DFT results

- trigonal GaIn5N6 [P3m1]: PET-OMAD-S (machine-learned potential) cell volume per atom 14.8 Å³ per atom
- trigonal ordered Sb2P1.5As1.5Al [P3m1], at 3 GPa: PBE+D3(BJ) cell volume per atom 25.2 Å³ per atom
- Ge4Si [I-4m2]: PBEsol cell volume per atom 22.2 Å³ per atom
- tetragonal AlGaCoPd [P4mm], at 4 GPa: PBEsol cell volume per atom 12.5 Å³ per atom
- tetragonal GeZnO2 [P4mm]: r2SCAN+rVV10 cell volume per atom 14.3 Å³ per atom
- rhombohedral NiKP3O9 [R3], +0.75% biaxial strain in the (11-20) plane: CHGNet 0.3.0 (machine-learned potential) cell volume per atom 15.3 Å³ per atom; vs lab value: unstrained NiKP3O9 (R3): volume = 14.58 Å³/atom (diffraction)
- beta-Si3N4 [P63/m], -2.25% biaxial strain in the (10-10) plane: PBEsol cell volume per atom 10.2 Å³ per atom; vs lab value: unstrained Si3N4 (P63/m): volume = 10.42 Å³/atom (diffraction)
- monoclinic Bi4Mn2Ho9Er3 [Pm]: PBE cell volume per atom 28.0 Å³ per atom
- rutile VO2, -1.2% uniaxial strain along [001]: MACE-MPA-0 (machine-learned potential) cell volume per atom 10.3 Å³ per atom; vs lab value: unstrained VO2 (P42/mnm): volume = 9.77 Å³/atom (diffraction)
- body-centered cubic Mo, +2.4% biaxial strain in the (001) plane: MEAM (force field) cell volume per atom 16.1 Å³ per atom; vs lab value: unstrained Mo (Im-3m): volume = 15.57 Å³/atom (diffraction)
- trigonal ordered Mg0.5Cd0.5Se [P3m1], P3m1 order with 12% unlike pairs: PET-OMat-S (machine-learned potential) cell volume per atom 28.4 Å³ per atom
- orthorhombic HfO2 [Pca21]: PBEsol cell volume per atom 10.9 Å³ per atom; vs lab value: HfO2 (P21/c): volume = 11.53 Å³/atom (diffraction)